First-principles data

When ordered InP₀.₅Sb₀.₅ in R3m, rhombohedral is calculated with PBE, the formation energy is -0.13 eV/atom. We ran PBEsol on BaSeTe in Fmmm, orthorhombic (+0.5% biaxial strain in the (010) plane) and found that its maximum distance from Te to its first-shell neighbors is 2.762 Å and its out-of-plane strain ε⊥ for the (010) orientation is -0.184 %. When F₅KV in Pmc2₁, orthorhombic is calculated with PBE+U, the V/N is 15.9 Å3/atom. When In₂N₅Sc₂Y in R3m, rhombohedral is calculated with PET-OMat-S (machine-learned potential) (remark: without LO-TO splitting), the ω_max(Γ) is 605 cm-1. We ran r²SCAN+rVV10 on PtMn3 in Pm-3m (remark: not the ground state) and found that its density of electronic states g(E) within roughly 0.2 eV on either side of the Fermi level is 0.971 states/eV per atom, its spin polarization near the Fermi level is 17.82 % and its highest spin magnetic moment among all atomic sites is 3.317 μ_B. When PtMn3 (Pm-3m) is measured, the ordered moment is 3 μB (for Mn, 77 K, neutron powder diffraction). We ran r²SCAN on NaSn2As2 in R-3m (+2.4% uniaxial strain along [1-100], other dimensions held) and found that its density of electronic states g(E) within roughly 0.2 eV on either side of the Fermi level is 0.288 states/eV per atom. When Pb₃Si₇ in I4̄m2, tetragonal is calculated with PBEsol, the formation energy is 0.21 eV/atom. We ran PBE on CdGa₂O₆Zn₂ in R3m, rhombohedral and found that its me* is 0.15 m₀.